r2SCAN+rVV10 predicts that CdAl12O19 [P63/mmc] has a volume of 9.1 Å³/atom.
hybrid DFT (HSE06) gives Ba3MgTa2O9 [P-3m1, #164] a volume of 13.7 Å³/atom. Experiment gives it a volume of 13.65 Å³/atom (diffraction).
DFT (r2SCAN) predicts that ErFe2Al [P63/mmc, #194] has a volume of 16.1 Å³/atom.
DFT (r2SCAN) gives Dy4P3 [R-3m] a volume of 24.9 Å³/atom.